DFT results

monoclinic ordered Mg<sub>0.5</sub>Zn<sub>0.5</sub>Se in Cm, uniaxially strained by +1.2% along [001] by GLLB-SC => calculated min. direct gap 3.268 eV
cubic ordered In<sub>0.5</sub>Ga<sub>0.5</sub> in Pm-3m by r²SCAN (remark: doubtful) => mean carrier speed at the Fermi energy 14.98 10⁵ m/s
monoclinic ZrSi<sub>2</sub>N<sub>4</sub> in Pm, uniaxially strained by -1.2% along [010] by GGA-PBE (remark: doubtful) => hole conductivity effective mass (directional harmonic mean) 1.452 mₑ
cubic FeLaO<sub>3</sub> in Pm-3m by GGA-PBE (remark: doubtful: it includes the strain energy of another functional's geometry) => heat of formation -2.31 eV per atom; vs observed: FeLaO3 (Pnma): formation enthalpy -1374 kJ/mol, or -2.848 eV/atom (298 K)
SnSSe, atomically thin sheet by GGA-PBEsol (remark: doubtful) => ionization energy 6.22 eV
cubic In<sub>2</sub>CdO<sub>4</sub> in Fd-3m, lattice fixed to that of CdGa<sub>2</sub>O<sub>4</sub> by GGA-PBE => electron effective mass 0.22 mₑ
MoReSe4, sheet, +0.75% biaxial strain in its plane by PW91 => density of states within about 0.2 eV of the Fermi energy 0.451 states/eV per atom
monoclinic Ni<sub>5</sub>Co<sub>4</sub>Fe<sub>3</sub> in P2/m, applied [001]–[010] shear of +4.5% by LDA => density of states within about 0.4 eV of the Fermi energy 1.017 states/eV per atom, spin polarization around the Fermi energy -31.34 %, largest single-site spin moment (m<sub>max</sub>) 2.644 Bohr magnetons
tetragonal Zn<sub>4</sub>VBe<sub>8</sub> in I4/mmm by GGA-PBE => largest single-site spin moment (m<sub>max</sub>) 0.000 Bohr magnetons
hexagonal MoTiN<sub>2</sub> in P-6, -1.5% strain along the [1-100] axis, no transverse cell relaxation by rev-vdW-DF2 => density of states within about 0.4 eV of the Fermi energy 0.180 states/eV per atom
h-ScN by HSE03 => calculated energy gap 1.23 eV; vs observed: ScN (Fm-3m): band gap 0.9 eV
orthorhombic MoWNbSi<sub>6</sub> in Fmm2 by GGA-PBEsol => density of states within about 0.2 eV of the Fermi energy 0.284 states/eV per atom
LiF in Fm-3m by HSE06 => calculated energy gap 11.01 eV; vs observed: band gap 13.7 eV (single crystal, optical absorption)
monoclinic Au<sub>3</sub>Pd<sub>2</sub>Pt<sub>2</sub>Rh in P2/m, (001)-plane biaxial strain: -3%, cell clamped out of plane by LDA (remark: doubtful) => largest single-site spin moment (m<sub>max</sub>) 0.000 Bohr magnetons
tetragonal ordered Ge<sub>2.5</sub>Si<sub>0.5</sub>N<sub>4</sub> in I-4, (001) plane strained biaxially by -1% by r²SCAN (remark: doubtful) => hole conductivity effective mass (directional harmonic mean) 1.437 mₑ
Sc2InN3 in Immm, -3% uniaxial strain along [010] by GGA-PBE => calculated min. direct gap 1.426 eV
ZrHf<sub>2</sub>S<sub>3</sub>Se<sub>3</sub>, atomically thin sheet, uniaxial Δa/a<sub>0</sub> = +1%, with a the shortest lattice vector by PET-MAD-S 1.6+D3(BJ) (machine-learned potential) => elastic strain energy 0.877 meV per atom, uniaxial stress as force per unit width (positive for tension) 0.692 N/m
rhombohedral BiSbSe<sub>2</sub>Te in R3m, (0001) plane strained biaxially by +1.2% by LDA (remark: without LO-TO splitting) => highest optical phonon frequency at Γ 177 1/cm; vs observed: unstrained BiSbSe2Te (R3m): highest zone-centre phonon 186.6 cm⁻¹ (5 K, polarised Raman scattering)
orthorhombic ordered Ba<sub>0.5</sub>Sr<sub>0.5</sub>TiO<sub>3</sub> in Amm2, uniaxially strained by +0.75% along [001] by rigid-ion Morse (force field) (remark: doubtful) => average volume per atom 12.5 Å³ per atom
monoclinic ordered Sc<sub>0.5</sub>In<sub>0.5</sub>N in Cm, uniaxially strained by -0.75% along [010] by GGA-PBE => cell parameter a 16.87 Å, length of lattice vector b 3.253 Å, c-axis length 5.676 Å, ρ<sub>calc</sub> 6.367 g/cm³, nearest-neighbor distance averaged over all atoms 2.272 Å, shortest In nearest-neighbour distance 2.323 Å
rhombohedral ZnSnTe<sub>2</sub> in R-3m, pressurized to 2 GPa by RPBE => average volume per atom 27.9 Å³ per atom
MnFeO2 in I41/amd by GGA-PBE => average volume per atom 10.5 Å³ per atom
rhombohedral ordered PbS<sub>0.75</sub>Se<sub>0.25</sub> in R-3m, (0001) plane strained biaxially by -1% by PBE0 => calculated min. direct gap 1.211 eV
orthorhombic ordered Mg<sub>0.5</sub>Cd<sub>0.5</sub>Se<sub>0.5</sub>Te<sub>0.5</sub> in Pmm2 by r²SCAN (remark: without LO-TO splitting) => highest optical phonon frequency at Γ 265 1/cm